PBEsol predicts that tetragonal Pb2ZrTiO6 (P4mm, #99) has an average volume per atom of 14 Å3/atom. optB88-vdW predicts that trigonal In8Te3Se3S2 (P3m1, #156) (uniaxial strain ∥ [1-100]: +1.2%) has an average volume per atom of 33 Å3/atom. r2SCAN gives monoclinic CuZr (Cm, #8) an average volume per atom of 17 Å3/atom. PBEsol predicts that tetragonal Sr2PbTiO6 (P4/mmm, #123) has an average volume per atom of 13 Å3/atom. PET-OMAD-S (machine-learned potential) predicts that W3Hf5Si6Ge2 (Pmm2) has an average volume per atom of 17 Å3/atom. r2SCAN gives cubic AlN (F-43m, #216) an average volume per atom of 10 Å3/atom. Experiment gives AlN (P63mc) a volume of 10.43 Å³/atom (diffraction). LDA predicts that Fe2Co3Ni3 (P-4m2) (-1% biaxial strain in the (001) plane) has an average volume per atom of 10 Å3/atom. PBEsol predicts that trigonal Te (P3121) has an average volume per atom of 32 Å3/atom. When it is measured, the volume is 33.94 Å³/atom (diffraction).